DFT results

With BLYP+D3(BJ), we obtain for a (010) slab of Ga3As2Sb (#44) (6.2 Å slab) a work function φ of 4.20 eV.
With PBE+D3(BJ), we obtain for a (11-20) slab of In2NP (#156) (5.7 Å slab) (remark: doubtful: it includes the strain energy of another functional's geometry) a surface energy γ of 0.78 J m⁻².
Calculations on an isolated sheet of ordered SnSe0.25S1.75 with LDA yield an avg. NN distance rNN of 2.564 Å, a height difference Δz between the highest and lowest atoms of 3.092 Å, a lattice constant a of 7.273 Å, a S–neighbour distance averaged over the 3 closest atoms of 2.557 Å and a Se–neighbour distance averaged over the 3 closest atoms of 2.661 Å.
Calculations on ordered ZnSe0.25S0.25Te0.5 (#111) with GGA-PBEsol yield a calculated electronic band gap of 0.91 eV.
With HSE06@PBE, we obtain for a sheet of Sb4SSe3Te2 (Cm) (1 layer) (remark: doubtful) a valence band maximum below the vacuum level of 5.87 eV.
Calculations on SrCaCd4P4 (C2/m) with r²SCAN yield a calculated max. energy gap near EF of 1.251 eV and a calculated ε(lowest unoccupied) − ε(highest occupied) of 1.251 eV.
With GGA-PBE, we obtain for a neutral N interstitial in Hf7TiC4N4 (Pmm2) (32-atom cell) a density of states N(E) averaged over approximately EF ± 0.4 eV of 0.230 states/eV per atom.
With GGA-PBEsol, we obtain for ZrNb3C4 (R-3m) a density of states N(E) averaged over approximately EF ± 0.4 eV of 0.330 states/eV per atom.
Calculations on a (010) slab of TiNbSi4 (#38) (7.0 Å slab) with MACE-MPA-0 (machine-learned potential) yield a surface energy γ of 2.07 J m⁻².
Calculations on a neutral oxygen vacancy (V_O) (site 1 of 6) in MgCdZn4O6 (#156) (36-atom supercell, referenced to the pure elements) with MACE-MPA-0 (machine-learned potential) yield a ΔEf of 2.26 eV.
With GGA-PBEsol, we obtain for delafossite AgInO2 (#166) a lattice constant a of 3.286 Å, a c-axis lattice parameter of 18.82 Å, a ρ of 7.213 g/cm^3, an avg. NN distance rNN of 2.090 Å and a smallest interatomic separation of 2.059 Å. Measurements on it find a = 3.276, c = 18.875 Å (3-layer polytype, powder X-ray diffraction).
Calculations on a (100) slab of SnO2 (#137) (14.4 Å slab) with GGA-PBE yield a valence band maximum below the vacuum level of 6.64 eV. Experimentally, SnO2 (rutile, P42/mnm) has an ionisation energy of 8.5 eV.
With GGA-PBEsol, we obtain for a (110) slab of TiCo (#221) (16.6 Å slab) a spin polarization near the Fermi level of 9.45 %.
Calculations on FeMo2Ni2 (#12) with LAK (remark: not the ground state) yield a magnetic moment of 0.55 μ_B/atom.
Calculations on a neutral silicon vacancy (V_Si) (next to 1 Ge, 1 Si and 2 Sn) in ordered Sn0.25Ge0.125Si0.625 (#111) (32-atom supercell, referenced to the pure elements) with r²SCAN yield a ΔEf of 2.26 eV.
With rev-vdW-DF2, we obtain for an isolated sheet of matlockite-type PbFBr (1 monolayer) an avg. NN distance rNN of 2.754 Å, a height difference Δz between the highest and lowest atoms of 5.773 Å and a lattice constant a of 4.068 Å.